Simulation summary

We ran HSE06 on NbRh₂ (P6₃/mmc) and found that its V/N is 14.9 Å^3/atom.

We ran HSE06 on CuCrSe₂ (R3m) (at 15 GPa) (remark: doubtful) and found that its calculated energy gap is 0.53 eV.

We ran DD-r²SCANH on LiBiS₂ (R3̄m) ((0001) in-plane biaxial strain of +0.75%) and found that its calculated direct gap Eg,dir is 2.162 eV.

When LaOsSi₃ (I4mm) (using the LaFeSi₃ cell parameters) is calculated with r2SCAN, the N(E) within ~0.2 eV of EF is 0.336 states/eV per atom.

We ran r²SCAN+rVV10 on 2H-MoTe₂ and found that its V/N is 25.8 Å^3/atom. When it is measured, the volume is 24.96 Å³/atom (diffraction).

When BaZn₄GeSi₂ (P4/mmm) is calculated with PBEsol, the N(E) within ~0.2 eV of EF is 0.215 states/eV per atom.

We ran WC on Ag2Pd3Sn2 (R3m) and found that its calculated energy gap is 0.00 eV.

We ran r2SCAN on ZrTaSi (I4/mmm) (+3% shear strain between [001] and [100]) and found that its N(E) within ~0.2 eV of EF is 0.476 states/eV per atom, its total energy per atom referenced to zero strain is 4.679 meV per atom and its τ is 2.749 GPa.

When HfSe₂ (R3̄m) (at 1 GPa) is calculated with rev-vdW-DF2 (remark: without LO-TO splitting), the ω_max(Γ) is 216 cm^-1.

We ran r²SCAN+rVV10 on MgBeC₄ (Cmmm) and found that its V/N is 11.2 Å^3/atom.

We ran r2SCAN on KBaSeCl (P4/mmm) and found that its average electron effective mass is 0.47 mₑ.

We ran HSE06 on Al₂B₃N₅ (Imm2) ((001) in-plane biaxial strain of -1%) and found that its calculated direct gap Eg,dir is 4.713 eV.

We ran OFR2 on YMnCo4 (F-43m) and found that its net magnetic moment μ is 1.58 Bohr magnetons per atom.

We ran HSE06 on Sn₆SeTe₅ (C2/m) and found that its calculated energy gap is 0.24 eV.

When SrAg₂GeS₄ (I222) is calculated with HSE06, the E_f is -0.86 eV per atom.

We ran r²SCAN+SOC on HfTiZnIn (P4mm) ((001) in-plane biaxial strain of +1.2%) and found that its V/N is 18.4 Å^3/atom.

When HfO₂ (C2/m) is calculated with PBEsol, the calculated energy gap is 4.87 eV. In experiments on HfO2 (phase not stated), the band gap is 5.8 eV (approximate).

We ran HSE06 on Rb₂VCl₃F (Immm) (remark: not the ground state) and found that its lattice parameter a is 4.228 angstrom, its cell parameter along the b axis is 5.100 angstrom, its lattice constant c is 16.70 angstrom, its theoretical density is 3.203 g/cm^3, its ⟨dNN⟩ is 2.616 angstrom and its minimum first-shell coordination distance d_min of F is 2.114 angstrom.

When In3SbTe2 (I4/mmm) is calculated with PBEsol, the lattice parameter a is 4.322 angstrom, the lattice constant c is 18.30 angstrom, the theoretical density is 7.010 g/cm^3 and the ⟨dNN⟩ is 3.021 angstrom.

We ran PBEsol on Ca₂PdCuAl₄ (Amm2) (remark: without LO-TO splitting) and found that its ω_max(Γ) is 329 cm^-1.

When SrCaAu₂Ga₂ (P3̄m1) is calculated with r²SCAN+D3(BJ)-ATM+SOC, the V/N is 22.6 Å^3/atom.

We ran r2SCAN on Cu2SiSeTe2 (Cmc21) and found that its E_f is -0.16 eV per atom.

When CoPtMn (Imm2) is calculated with PBEsol (remark: doubtful), the lowest zone-center optical phonon frequency (negative if imaginary) is 153.4 cm^-1.

When V3Ag4 (P6/mmm) is calculated with PET-MAD-S 1.6 (machine-learned potential), the E_f is 0.39 eV per atom.

We ran vdW-DF-cx on PdNi₃Si₄ (Amm2) ((100) in-plane biaxial strain of +1%) and found that its N(E) within ~0.2 eV of EF is 0.284 states/eV per atom.

When MnPt (Pmma) is calculated with optPBE-vdW, the net magnetic moment μ is 0.00 Bohr magnetons per atom.

When KInO2 (Pna21) is calculated with PBEsol, the V/N is 17.6 Å^3/atom.

When KNa₂SbSe₃S (Cm) is calculated with r²SCANh, the calculated energy gap is 2.21 eV.

We ran LDA on TiNb₂Sb (P4₂/mmc) and found that its N(E) within ~0.2 eV of EF is 1.312 states/eV per atom.

When Gd₃ZrO (P4̄m2) (under uniaxial strain of -3% in the [001] direction) is calculated with MACE-MPA-0 (machine-learned potential), the V/N is 23.1 Å^3/atom.

When CoNi₂Ga₃ (P4/mmm) (at 6 GPa) is calculated with PBEsol, the lowest zone-center optical phonon frequency (negative if imaginary) is 117.0 cm^-1.

We ran PBEsol on Zn4OTe3 (P-43m) (-1.5% biaxial strain in the (001) plane) and found that its lowest zone-center optical phonon frequency (negative if imaginary) is 56.77 cm^-1.